{"compound": "TaNBr", "space_group": "Cmmm, no. 65", "method": "GGA-PBE", "density [g/cm³]": 8.701, "mean distance to the nearest neighbour [Å]": 2.248, "lattice constant a [Å]": 6.763, "lattice constant b [Å]": 9.748, "lattice constant c [Å]": 3.183, "mean distance from the Ta site to its first shell of neighbours [Å]": 2.069}
{"compound": "Y2ScGaN4", "space_group": "R-3m, no. 166", "method": "GGA-PBEsol", "density [g/cm³]": 5.903, "mean distance to the nearest neighbour [Å]": 2.276, "lattice constant a [Å]": 3.290, "lattice constant c [Å]": 31.38, "mean distance from the Ga site to its 6 nearest neighbours [Å]": 2.222}
{"compound": "ZrTaF6", "space_group": "Fm-3m, no. 225", "method": "GGA-PBEsol", "density [g/cm³]": 4.546, "mean distance to the nearest neighbour [Å]": 2.045, "lattice constant a [Å]": 8.263, "mean distance from the Ta site to its 6 nearest neighbours [Å]": 2.039}
{"compound": "hafnium carbide", "space_group": "P3m1, no. 156", "method": "GGA-PBE", "density [g/cm³]": 9.659, "mean distance to the nearest neighbour [Å]": 1.930, "lattice constant a [Å]": 3.486, "lattice constant c [Å]": 9.337, "mean distance from the Hf site to its first shell of neighbours [Å]": 2.175, "lab value": "HfC (fcc, Fm-3m): density = 12.76 g/cm³"}
{"compound": "Zn2InSc3O8", "space_group": "R-3m", "method": "r²SCAN", "density [g/cm³]": 4.955, "mean distance to the nearest neighbour [Å]": 2.055, "lattice constant a [Å]": 6.230, "lattice constant c [Å]": 15.21, "mean distance from the Sc site to its 6 nearest neighbours [Å]": 2.121}
{"compound": "BaPb3Al2Bi2O12", "space_group": "I4mm, no. 107", "method": "r²SCAN", "density [g/cm³]": 8.914, "mean distance to the nearest neighbour [Å]": 2.121, "lattice constant a [Å]": 5.732, "lattice constant c [Å]": 16.13, "mean distance from the Bi site to its 6 nearest neighbours [Å]": 2.067}
{"compound": "CsLiTa2O6", "space_group": "Pmm2, no. 25", "method": "GGA-PBEsol", "density [g/cm³]": 5.579, "mean distance to the nearest neighbour [Å]": 1.976, "lattice constant a [Å]": 3.830, "lattice constant b [Å]": 7.595, "lattice constant c [Å]": 6.116, "mean distance from the Cs site to its 12 nearest neighbours [Å]": 3.351}
{"compound": "Rb4Ca3CdCl12", "space_group": "Im-3m, no. 229", "system": "-0.75% uniaxial deformation along [001]", "method": "DFT-LDA", "density [g/cm³]": 2.988, "mean distance to the nearest neighbour [Å]": 2.788, "shortest distance from Cd to its first shell of neighbours [Å]": 2.537, "longest distance from Cd to its first shell of neighbours [Å]": 2.562, "mean transverse strain [%]": 0.120}
{"compound": "Zn3MnO4", "space_group": "Pm-3m, no. 221", "method": "GGA-PBEsol", "density [g/cm³]": 6.546, "mean distance to the nearest neighbour [Å]": 2.154, "lattice constant a [Å]": 4.307, "mean distance from the Zn site to its 6 nearest neighbours [Å]": 2.154}
{"compound": "PbNaO2", "space_group": "P4/mmm, no. 123", "method": "GGA-PBEsol", "density [g/cm³]": 7.939, "mean distance to the nearest neighbour [Å]": 2.269, "lattice constant a [Å]": 3.476, "lattice constant c [Å]": 4.538, "mean distance from the Pb site to its 6 nearest neighbours [Å]": 2.395}
{"compound": "GePb2C2", "space_group": "R3m, no. 160", "method": "rev-vdW-DF2", "density [g/cm³]": 9.064, "mean distance to the nearest neighbour [Å]": 2.217, "lattice constant a [Å]": 3.205, "lattice constant c [Å]": 63.16, "mean distance from the Pb site to its first shell of neighbours [Å]": 2.308}
{"compound": "orthorhombic BeSiN2", "space_group": "Pna21", "method": "GGA-PBE", "density [g/cm³]": 3.186, "mean distance to the nearest neighbour [Å]": 1.754, "lattice constant a [Å]": 5.000, "lattice constant b [Å]": 5.775, "lattice constant c [Å]": 4.701, "shortest distance from Be to another atom [Å]": 1.768, "lab value": "density = 3.24 g/cm³ (298 K, X-ray), a = 2.869, c = 4.668 Å (mean value; basic cell, superstructure ignored, on the paper's own axes)"}
{"compound": "antifluorite Mg2Ge", "space_group": "Fm-3m", "method": "GGA-PBE", "density [g/cm³]": 3.051, "mean distance to the nearest neighbour [Å]": 2.778, "lattice constant a [Å]": 6.414, "mean distance from the Ge site to its 8 nearest neighbours [Å]": 2.778, "lab value": "density = 3.08 g/cm³ (antifluorite), a = 6.378 Å (300 K)"}
{"compound": "MnPtAgGe", "space_group": "F-43m, no. 216", "method": "GGA-PBEsol", "density [g/cm³]": 11.70, "mean distance to the nearest neighbour [Å]": 2.707, "lattice constant a [Å]": 6.253, "mean distance from the Pt site to its 8 nearest neighbours [Å]": 2.707}
{"compound": "manganese sulfide", "space_group": "R-3m, no. 166", "method": "GGA-PBEsol", "density [g/cm³]": 4.528, "mean distance to the nearest neighbour [Å]": 2.517, "lattice constant a [Å]": 3.574, "lattice constant c [Å]": 8.654, "mean distance from the S site to its 6 nearest neighbours [Å]": 2.517, "lab value": "MnS (Fm-3m): density = 4 g/cm³"}
{"compound": "TiTaN2", "space_group": "R-3m, no. 166", "method": "GGA-PBE", "density [g/cm³]": 10.45, "mean distance to the nearest neighbour [Å]": 2.157, "lattice constant a [Å]": 3.061, "lattice constant c [Å]": 15.09, "mean distance from the Ta site to its 6 nearest neighbours [Å]": 2.193}
{"compound": "Hf3ZrSe8", "space_group": "P-42m, no. 111", "method": "GGA-PBEsol", "density [g/cm³]": 7.579, "mean distance to the nearest neighbour [Å]": 2.639, "lattice constant a [Å]": 6.468, "lattice constant c [Å]": 6.591, "mean distance from the Se site to its 2 nearest neighbours [Å]": 2.678}
{"compound": "AuSbTe2", "space_group": "R3m", "method": "GGA-PBE", "density [g/cm³]": 6.498, "mean distance to the nearest neighbour [Å]": 2.854, "lattice constant a [Å]": 4.668, "lattice constant c [Å]": 23.32, "mean distance from the Au site to its 4 nearest neighbours [Å]": 2.973}
{"compound": "GeV3C3Sn", "space_group": "Pmm2", "method": "r²SCAN", "density [g/cm³]": 5.421, "mean distance to the nearest neighbour [Å]": 2.030, "lattice constant a [Å]": 3.350, "lattice constant b [Å]": 6.843, "lattice constant c [Å]": 5.081, "mean distance from the V site to its first shell of neighbours [Å]": 2.060}
{"compound": "NbSnS3Se", "space_group": "P3m1, no. 156", "method": "PBE+D3(BJ)", "density [g/cm³]": 5.148, "mean distance to the nearest neighbour [Å]": 2.560, "lattice constant a [Å]": 3.479, "lattice constant c [Å]": 11.90, "mean distance from the Nb site to its 6 nearest neighbours [Å]": 2.557}
{"compound": "NbMnCoAl", "space_group": "F-43m, no. 216", "system": "biaxial ε∥ = -1.5%, (001) plane", "method": "GGA-PBEsol", "density [g/cm³]": 7.745, "mean distance to the nearest neighbour [Å]": 2.535, "shortest distance from Co to its first shell of neighbours [Å]": 2.535, "longest distance from Co to its first shell of neighbours [Å]": 2.535, "strain normal to the (001) plane [%]": 1.217}
{"compound": "Ti3C2 MXene", "space_group": "P6_3/mmc, no. 194", "method": "GGA-PBEsol", "density [g/cm³]": 4.633, "mean distance to the nearest neighbour [Å]": 2.078, "lattice constant a [Å]": 3.044, "lattice constant c [Å]": 14.98, "mean distance from the Ti site to its first shell of neighbours [Å]": 2.115}
{"compound": "NbMoTi2Si4", "space_group": "Pmm2, no. 25", "method": "r²SCAN", "density [g/cm³]": 5.535, "mean distance to the nearest neighbour [Å]": 2.592, "lattice constant a [Å]": 3.289, "lattice constant b [Å]": 7.842, "lattice constant c [Å]": 4.617, "mean distance from the Mo site to its 12 nearest neighbours [Å]": 2.809}
{"compound": "Ti2IrNi", "space_group": "Fm-3m, no. 225", "method": "GGA-PBEsol", "density [g/cm³]": 10.33, "mean distance to the nearest neighbour [Å]": 2.625, "lattice constant a [Å]": 6.063, "mean distance from the Ti site to its 8 nearest neighbours [Å]": 2.625}